Calculated properties

At the r²SCAN level, Al3P2Sb in P3m1 shows a density of 3.151 g/cm³, a mean distance to the nearest neighbour of 2.415 Å, a lattice constant a of 4.028 Å, a lattice constant c of 9.926 Å and a mean distance from the Al site to its 4 nearest neighbours of 2.476 Å.
At the GGA-PBEsol level, Cd2OSe in R-3m shows a formation energy of -0.6 eV per atom.
At the GGA-PBEsol level, Ruddlesden–Popper Ru2Sr3O7 in I4/mmm (remark: doubtful) shows a largest spin moment on one atom of 1.165 μB.
At the PBE0 level, Al3PAsSb in P3m1 (uniaxial strain ∥ [11-20]: -1%) shows a computed band gap of 1.8 eV.
At the GGA-PBEsol level, Al2TiLa3O9 in Cmmm shows a magnetic moment of 0.1 μB per atom.
According to HSE06@PBE, beta-Ga2O3 in C2/m (uniaxial strain ∥ [010]: +1%) has a computed smallest direct gap of 3.622 eV. Experiment gives unstrained Ga2O3 (β, monoclinic, C2/m) a smallest direct gap of 4.76 eV.
According to r²SCAN, NiSb2 in Pnnm (+1.6% biaxial strain in the (010) plane) has a density of states within about 0.2 eV of the Fermi level of 0.389 states/eV per atom, an energy relative to the unstrained cell of 6.713 meV/atom and a mean in-plane stress, positive in tension of 3.030 GPa.
At the DFT-LDA level, ordered MoSeTe0.25S0.75 in Cm (remark: doubtful) shows an electron effective mass of 0.58 electron masses.
At the GGA-PBE level, fluorite TiO2 shows a shear modulus (Hill average) of 63.04 GPa, a Young's modulus (Hill average) of 174.6 GPa, an elastic constant C11 of 599.7 GPa, an elastic constant C12 of 77.90 GPa and an elastic constant C44 of 9.76 GPa. Measurements on TiO2 (phase not stated) find a shear modulus of 115 GPa and a Young's modulus of 283 GPa (298 K, isotropic average from single-crystal elastic constants).
According to MS2, β-Ge3N4 in P63/m has a computed smallest direct gap of 2.234 eV.
At the rev-vdW-DF2 level, ordered Sn0.5Ge0.5Se in Pmc21 (uniaxial strain ∥ [100]: -1%) shows a volume of 25 Å³ per atom.
At the PBE+D3(BJ) level, InGa3TeSe3 in P3m1 (-0.75% biaxial strain in the (0001) plane) shows an energy relative to the unstrained cell of 0.985 meV/atom and a mean in-plane stress, positive in tension of -0.724 GPa.
At the GGA-PBE level, Al3P2As in Imm2 shows a volume of 22 Å³ per atom.
According to GGA-PBE, W2N in P-31m (-2% biaxial strain in the (0001) plane) has a volume of 12 Å³ per atom.
At the r2SCAN+rVV10 level, RuB2 in Pmmn (+1.6% biaxial strain in the (001) plane) shows a volume of 9 Å³ per atom. When unstrained RuB2 (Pmmn) is measured, the volume is 8.97 Å³/atom (diffraction).
According to SevenNet-l3i5 (machine-learned potential), SnSi5C6 in P3m1 has a formation energy of 0.0 eV per atom.
At the r²SCAN level, ordered In0.8Ga0.2P in Imm2 (uniaxial strain ∥ [001]: -1.2%) shows an electron effective mass of 0.09 electron masses.
At the r2SCAN+rVV10 level, Al4CuRu in Cmmm shows a density of states within about 0.2 eV of the Fermi level of 0.292 states/eV per atom.
According to SevenNet-l3i5 (machine-learned potential), SnCu2Au in F-43m (remark: without LO-TO splitting) has a highest zone-center phonon of 125 cm⁻¹.
According to r²SCAN, Al3CuAg in Cm has a density of states within about 0.2 eV of the Fermi level of 0.294 states/eV per atom.
According to GGA-PBE, AlGaNSb in P3m1 has a density of states within about 0.2 eV of the Fermi level of 0.230 states/eV per atom and a mean Fermi velocity of 8.927 10⁵ m/s.
At the rSCAN level, FeSbO4 in Cmmm (uniaxial strain ∥ [010]: -1.2%) shows a largest spin moment on one atom of 4.135 μB.
According to revPBE, rocksalt ZrS has a density of states within about 0.2 eV of the Fermi level of 0.671 states/eV per atom and a mean Fermi velocity of 7.791 10⁵ m/s.
At the GGA-PBEsol level, BiLi2AsO6 in R3 shows a formation energy of -1.5 eV per atom.
At the PET-MAD-S 1.6 (machine-learned potential) level, CsTlClF2 in Imm2 shows a lowest optical phonon at the zone centre (negative if imaginary) of -53.38 cm⁻¹.
According to GGA-PBEsol, cubic perovskite TiBaO3 (-3% biaxial strain parallel to (110)) has a computed band gap of 1.6 eV. When unstrained TiBaO3 (Pm-3m) is measured, the band gap is 3.41 eV (thermal gap from high-temperature equilibrium conductivity (above 600 C), conductivity minimum vs PO2).
At the GGA-PBE level, Al2Sc2YN5 in R3m (at p = 1.5 GPa) shows a change in volume of -0.736 %.
At the GGA-PBE level, 2H-AlAuO2 in P63/mmc shows a volume of 11 Å³ per atom.
At the MACE-MPA-0 (machine-learned potential) level, Ni2CoFe2 in I4mm (uniaxial strain ∥ [001]: -2.4%) shows a volume of 11 Å³ per atom.
At the GGA-PBEsol level, GaPN2O in Cm (+3% biaxial strain parallel to (001)) shows an energy relative to the unstrained cell of 20.57 meV/atom and a mean in-plane stress, positive in tension of 9.080 GPa.
According to r²SCAN, Cs2SiP2 in Ibam (-1.5% strain along [010], no Poisson relaxation) has a computed band gap of 1.6 eV.
At the MACE-MPA-0 (machine-learned potential) level, AlScLu2O6 in R3 shows a formation energy of -3.5 eV per atom.